Calculated properties

triclinic CuWO4
functional: r²SCAN+U
largest site-resolved magnetic moment: 0.73 μ_B
Js: 0.00 T
energy by which FM order is favored over the best competing order: -9 meV per magnetic atom
observed: ordered moment 0.67 μB (for Cu)

orthorhombic BaLa2ZnO5 (Pnma)
functional: DFT-HSE06
computed bandgap: 4.57 eV
observed: BaLa2ZnO5 (I4/mcm): optical gap 4.7 eV (roughly, from a Tauc plot for an indirect gap, at an unstated temperature, by diffuse reflectance, on a powder)

monoclinic CuCdAlTe3 (Cm)
functional: r²SCAN+rVV10
electron DOS mass: 0.13 m0
hole density-of-states effective mass: 1.18 m0
closest approach in energy of the next band to the lowest conduction band in the vicinity of the CBM: 0.90 eV
m*e along the lightest axis: 0.12 m0
m*e along the heaviest axis: 0.18 m0
abs(Ec↑ − Ec↓): 0.00 eV

tetragonal Ti4MnBi2 (I4/mcm)
functional: DFT-r2SCAN
formation energy from the elements: -0.30 eV atom⁻¹